DFT results

[CHGNet 0.3.0 (machine-learned potential)] Ir2Rh4Al3Ga3 (Pmmm), +1.6% uniaxial strain along [100]: volume per atom = 13.9 A^3/atom
[r2SCAN+rVV10] Br (Immm, orthorhombic): volume per atom = 29.2 A^3/atom; vs expt.: Br (Cmce): volume 33.99 Å³/atom (250 K, diffraction)
[PET-OMat-S (machine-learned potential)] MnGa2SbO8 (Cmmm, orthorhombic), at 15 GPa: volume per atom = 10.0 A^3/atom
[DFT-PBEsol] Mn5Al2 (R-3m, rhombohedral) (remark: doubtful): volume per atom = 11.3 A^3/atom
[DFT-r2SCAN] Mg2Pb3S3Se2 (R-3m, rhombohedral): volume per atom = 24.1 A^3/atom
[r2SCAN-L] NpP (Fm-3m): volume per atom = 23.2 A^3/atom
[DFT-PBEsol] PrAgAl3 (I4mm, tetragonal): volume per atom = 20.0 A^3/atom
[DFT-PBEsol] Co21B6Sn2 (Fm-3m, cubic): volume per atom = 9.8 A^3/atom
[DFT-PBEsol] TaRhNi4 (F-43m, cubic), +1% biaxial strain in the (111) plane: volume per atom = 11.9 A^3/atom
[DFT-PBEsol] NiCu6 (C2/m, monoclinic): volume per atom = 11.1 A^3/atom
[DFT-HSE06] Zr5Ru4In (P4/mmm, tetragonal), +2.4% uniaxial strain along [100]: volume per atom = 18.3 A^3/atom
[PET-OMat-S (machine-learned potential)] AuSn2Sb3 (Cm), Imm2 order: volume per atom = 35.3 A^3/atom
[LAK] Sc2RuPt (Fm-3m, cubic): volume per atom = 17.5 A^3/atom
[SevenNet-0 (machine-learned potential)] Nb3AlN2 (P63/mmc), -3% biaxial strain in the (0001) plane: volume per atom = 13.1 A^3/atom
[DFT-PBEsol] tetragonal CsO2 (I4/mmm, tetragonal), +1.2% biaxial strain in the (001) plane: volume per atom = 22.7 A^3/atom; vs expt.: unstrained CsO2 (I4/mmm): volume 24.55 Å³/atom (diffraction)
[PET-OMAD-S (machine-learned potential)] Mg4CuGa (I422, tetragonal), +0.8% biaxial strain in the (110) plane: volume per atom = 18.9 A^3/atom